Computed values

formula; symmetry; system; theory; remark; result; experiment
WRh; P-6m2; -; GGA-PBEsol; doubtful; elastic constant C33 574.6 GPa; -
tetragonal KAg₂NbS₄; I4̄2m; -; GGA-PBE; -; "elastic constant C33 27.06 GPa; elastic constant C44 9.46 GPa; Poisson's ratio (Hill average) 0.402; longitudinal speed of sound in a polycrystal 3.280 km/s; transverse speed of sound in a polycrystal 1.326 km/s; elastic Debye temperature 150.9 K"; -
tetragonal Rb₂BrI; P4/mmm; constrained to the Cs₂BrI lattice; LDA; -; "elastic constant C33 33.40 GPa; elastic constant C44 4.75 GPa"; -
tetragonal LaPdAl₃; I4mm; -; GGA-PBE; -; "elastic constant C33 133.8 GPa; elastic constant C44 46.51 GPa; Poisson's ratio (Hill average) 0.289; longitudinal speed of sound in a polycrystal 5.178 km/s; transverse speed of sound in a polycrystal 2.820 km/s; elastic Debye temperature 341.3 K"; -
alpha-cristobalite GeO2; P41212; -; r2SCAN+SOC; -; "elastic constant C33 43.15 GPa; elastic constant C44 46.66 GPa"; -
rhombohedral GaAlP₂; R3m; -; GGA-PBEsol; -; "elastic constant C33 182.3 GPa; elastic constant C44 39.36 GPa"; -
beta-CuBr; P63mc; -; r2SCAN+D3(BJ); -; "elastic constant C33 85.75 GPa; elastic constant C44 9.03 GPa; Poisson's ratio (Hill average) 0.405; longitudinal speed of sound in a polycrystal 3.529 km/s; transverse speed of sound in a polycrystal 1.410 km/s; elastic Debye temperature 169.2 K"; CuBr (F-43m): longitudinal speed of sound = 3.33 km/s (single crystal, low temperature, resonant Brillouin scattering), Debye temperature = 163 K (from elastic constants, from the elastic constants measured by Hanson et al.)
MgZnGe2O6; R3; -; GGA-PBEsol; -; "elastic constant C33 270.6 GPa; elastic constant C44 55.63 GPa"; -
rhombohedral Li₂ClBr; R3̄m; -; GGA-PBEsol; -; "elastic constant C33 58.62 GPa; elastic constant C44 23.83 GPa; Poisson's ratio (Hill average) 0.208; longitudinal speed of sound in a polycrystal 4.583 km/s; transverse speed of sound in a polycrystal 2.782 km/s; elastic Debye temperature 347.2 K"; -
trigonal Li₂PbMgP₂O₈; P3̄; -; GGA-PBE; -; "elastic constant C33 144.5 GPa; elastic constant C44 51.07 GPa; Poisson's ratio (Hill average) 0.267; longitudinal speed of sound in a polycrystal 5.811 km/s; transverse speed of sound in a polycrystal 3.277 km/s; elastic Debye temperature 486.2 K"; -
wurtzite zinc(II) oxide; P6₃mc; -; GGA-PBEsol; -; "elastic constant C33 213.9 GPa; elastic constant C44 36.27 GPa; Poisson's ratio (Hill average) 0.372; longitudinal speed of sound in a polycrystal 5.927 km/s; transverse speed of sound in a polycrystal 2.673 km/s; elastic Debye temperature 393.6 K"; C33 = 210.9 GPa (zincite, single crystal, 298 K), C44 = 42.47 GPa (hexagonal, single crystal, 298 K), Poisson's ratio = 0.345 (isotropic average of measured elastic constants), longitudinal speed of sound = 6.35 km/s, transverse speed of sound = 2.84 km/s (293 K), Debye temperature = 416 K (wurtzite, calorimetric, low-temperature limit)
rhombohedral tin carbide; R3̄m; -; GGA-PBE; -; "elastic constant C33 216.2 GPa; elastic constant C44 12.54 GPa"; -